rhombohedral NaRuF6 (R-3), under biaxial strain of -0.5% in the (0001) plane by DFT (PBEsol) (remark: doubtful: it relaxed to a cell whose proportions differ from the given one's by over 8%) => mean atomic volume 16.6 Å3/atom
tetragonal LaYO2Se (I4mm) by SevenNet-l3i5 (machine-learned potential) => mean atomic volume 19.5 Å3/atom
orthorhombic SrSc2S2Se2 (Cccm) by PET-OMAD-S (machine-learned potential) => mean atomic volume 26.4 Å3/atom
LaNiSi2 (R-3m) by r2SCAN+rVV10 => mean atomic volume 18.1 Å3/atom
tetragonal MnFe2Ni (I4/mmm), under biaxial strain of -1% in the (001) plane by r2SCAN meta-GGA (remark: doubtful: it relaxed to a cell whose proportions differ from the given one's by over 8%) => mean atomic volume 12.0 Å3/atom
monoclinic Sc2YN3 (P2_1/m) by r2SCAN meta-GGA => mean atomic volume 12.5 Å3/atom
rhombohedral Sc4S (R-3m) by MS1 => mean atomic volume 23.1 Å3/atom
ZrAuIn (F-43m) by SCAN => mean atomic volume 22.1 Å3/atom
Cu3Zn5 (Cmmm) by DFT (PBEsol) => mean atomic volume 12.6 Å3/atom
monoclinic Pb2SiGe5 (Cm) by r2SCAN meta-GGA => mean atomic volume 26.6 Å3/atom
cubic CuS (Fm-3m) by PBEsol+SOC => mean atomic volume 13.9 Å3/atom; vs measured: CuS (P63/mmc): volume 17.01 Å³/atom (diffraction)
orthorhombic PbGe3Si (Imm2), -3% strain applied along the [010] axis by r2SCAN meta-GGA => mean atomic volume 25.1 Å3/atom
tetragonal ZnCdS2 (P-4m2) by mBEEF => mean atomic volume 22.5 Å3/atom
monoclinic MgCdTeS (Cm) by r2SCAN meta-GGA => mean atomic volume 28.6 Å3/atom
triclinic PdPtS4Cl4 (P-1) by rVV10 => mean atomic volume 21.3 Å3/atom
rhombohedral GeSb2SeTe3 (R3m) by rVV10 => mean atomic volume 31.3 Å3/atom
cubic HfRuIrAl (F-43m) by DFT (PBEsol) => mean atomic volume 15.0 Å3/atom
Sn2Si7C (R3m), -0.75% biaxial strain in the (0001) plane by GFN1-xTB (tight binding) => mean atomic volume 21.0 Å3/atom
rhombohedral ZrPtSi2 (R-3m) by HSE06 hybrid DFT => mean atomic volume 16.3 Å3/atom
laitakarite (Bi4Se3), -4.5% strain applied along the [1-100] axis by HSE06+D3(BJ) => mean atomic volume 28.4 Å3/atom; vs measured: unstrained Bi4Se3 (R-3m): volume 30.08 Å³/atom (diffraction)
orthorhombic Fe3PtB2 (Fmm2) by SevenNet-l3i5 (machine-learned potential) => mean atomic volume 9.9 Å3/atom
orthorhombic TaNb2Ag6In3 (Cmmm) by HSE06 hybrid DFT => mean atomic volume 18.6 Å3/atom
tetragonal Zr2PdZn (P4/mmm) by r2SCAN meta-GGA => mean atomic volume 18.4 Å3/atom
orthorhombic Mg2TiO4 (Pbam) by DFT (PBEsol) => mean atomic volume 10.2 Å3/atom